Simulation summary

Formula	Symmetry	System	experiment	Functional	Remark	Result
TaNbMn2Ni4	P4/mmm	[001] axis strained by +1%, remaining dimensions unchanged	-	r2SCAN meta-GGA	-	D(E) averaged from about 0.2 eV below to about 0.2 eV above E_F 0.649 states/eV per atom; spin polarization near the Fermi level -53.39 %; highest spin moment of any atom 3.061 μ_B; energy relative to the unstrained structure 1.208 meV atom⁻¹; uniaxial stress σ (positive in tension) 3.109 GPa
Ca2Ag8BiSb	P-4m2	-	-	MACE-MPA-0 (machine-learned potential)	-	B_0 56 GPa
RaMnTeO6	P312	under 4 GPa	-	SCAN	-	magnetization M 0.33 μB per atom
CS14	R-3m	-	-	LDA+SOC	-	computed energy band gap 2.30 eV
Pt3Co3Ni4	P3m1	-	-	MACE-MPA-0 (machine-learned potential)	-	E_form 0.03 eV per atom
cubic PbHfO3	Pm-3m	-	PbHfO3 (perovskite, Pbam): band gap = 3.4 eV (optical measurement)	r2SCAN+rVV10	-	computed energy band gap 2.88 eV
NiPtCu6	P4/nmm	-	-	r2SCAN meta-GGA	-	cell volume per atom 11.9 Å³/atom
NiBr3	R-3c	-	-	DFT (PBEsol)	-	D(E) averaged from about 0.2 eV below to about 0.2 eV above E_F 0.982 states/eV per atom
C34H20F4O2	P-1	under 4.5 GPa	-	HISS	-	computed energy band gap 1.61 eV
Mg4Pd3Zn	R-3m	-	-	PET-MAD-S 1.6 (machine-learned potential)	-	frequency of the lowest Γ-point optical mode (negative values denote imaginary frequencies) 76.81 cm-1
Ta3Nb7	C2/m	ε_biax = +0.5% in the (010) plane	-	DFT (PBEsol)	-	cell volume per atom 17.6 Å³/atom
CaP4	P21/c	-	-	DFT (PBEsol)	without LO-TO splitting	maximum zone-center phonon frequency (no LO-TO splitting) 476 cm-1